Simulation summary

r2SCAN+U gives monoclinic NaLi$_{2}$Co(CO$_{3}$)(PO$_{4}$) (P2$_{1}$) an energy separation to the next valence band of the same spin of 0.03 eV.
r2SCAN gives monoclinic Au$_{6}$ZnGe$_{2}$ (C2/m) a single-crystal elastic constant C44 of 6.9 GPa, a single-crystal elastic constant C55 of 19.7 GPa, a single-crystal elastic constant C66 of 21.6 GPa, a single-crystal elastic constant C15 of -21.4 GPa, a single-crystal elastic constant C25 of -6.7 GPa and a single-crystal elastic constant C35 of -1.6 GPa.
r2SCAN+rVV10 predicts that orthorhombic BaHgGeSe$_{4}$ (Ama2) has an EFG tensor eigenvalue V$_{zz}$ for Ba of 5.38 ×10²¹ V/m², an EFG asymmetry parameter η at the Ba site of 0.74, a Ba quadrupolar coupling constant C$_{Q}$ (absolute value) of 30.7 MHz, a Ba NQR frequency ν$_{NQR}$ (highest line) of 16.7 MHz, an EFG tensor eigenvalue V$_{zz}$ for Ge of -2.71 ×10²¹ V/m² and an EFG asymmetry parameter η at the Ge site of 0.57.
r2SCAN predicts that orthorhombic SrRh$_{2}$Al$_{3}$ (Cmcm) has a ΔE$_{f}$ of -0.82 eV/atom.
r2SCAN predicts that Li2AgIn8 (P4/mmm) has an atomic volume of 23.5 Å³ per atom.
r2SCAN+rVV10 predicts that buckhornite (Pb$_{2}$BiAuTe$_{2}$S$_{3}$) has an atomic volume of 26.5 Å³ per atom. In the lab, it shows a volume of 26.33 Å³/atom (293 K, diffraction).
r2SCAN predicts that CrAs (P63/mmc) (remark: metallic, and in good metals electrons carry most of the heat) has an electronic thermal conductivity at 300 K from the Wiedemann–Franz law (PBEsol) of 13 W/mK, a Pugh ratio (K/G) of 1.54, a compressional wave velocity of 5.52 km/s, a shear wave velocity of 3.26 km/s, an average sound velocity of 3.61 km/s, a θ$_{Debye}$ of 421 K and a minimum lattice contribution to the thermal conductivity of 1.0 W/mK.
r2SCAN+rVV10 predicts that rhombohedral LaHf$_{4}$Se$_{8}$ (R-3m) has a reflectance at 450 nm of 38 %, a reflectance at 550 nm of 35 %, a reflectance at 633 nm of 25 % and a reflectance at 650 nm of 23 %.
r2SCAN+rVV10 predicts that rhombohedral CaNi (R-3m) has a volume-normalized absorption cross section of a small nanosphere in water (400–700 nm) of 23 μm²/μm³ and a volume-normalized absorption cross section of a small nanosphere in water (700–1350 nm) of 10 μm²/μm³.
r2SCAN predicts that the 99Ru Mössbauer spectrum of EuRuRhGe2 (I-4m2) has an isomer shift at Ru nuclei with respect to a metallic Ru absorber of -0.48 mm/s, a quadrupolar coupling constant at the Ru nucleus of 0.09 mm/s, an EFG tensor eigenvalue V$_{zz}$ for Ru of 1.18 ×10²¹ V/m² and an EFG asymmetry parameter η at the Ru site of 0.00.
r2SCAN predicts that orthorhombic CuOsF$_{7}$ (Imma) has a hole mass along the b-axis of 3.3 m₀, a hole mass parallel to the c-axis of 7.3 m₀ and a hole eff. mass (a direction) of 7.6 m₀.
r2SCAN+rVV10 gives triclinic C$_{17}$H$_{20}$F$_{2}$N$_{4}$O$_{3}$S (P1) a single-crystal elastic constant C11 of 19.1 GPa, a single-crystal elastic constant C12 of 9.0 GPa, a single-crystal elastic constant C13 of 9.5 GPa, a single-crystal elastic constant C22 of 31.8 GPa, a single-crystal elastic constant C23 of 19.2 GPa and a single-crystal elastic constant C33 of 27.3 GPa.